* tetragonal GdB₄ (#127): GGA-PBEsol mean density of states in a window of roughly ±0.4 eV centred on E_F 0.174 states/eV per atom, spin polarisation near the Fermi level -31.60 %, largest atomic spin magnetic moment 6.888 μB; vs experiment: ordered moment = 7.14 μB (for Gd, give or take 0.17, at 2.2 K, by spherical neutron polarimetry, on a single crystal)
* orthorhombic Ba₂Au₃Zn₄Sn (#21), Ag_Zn center (site 2 of 3), 1 out of 12: GGA-PBEsol mean density of states in a window of roughly ±0.4 eV centred on E_F 0.479 states/eV per atom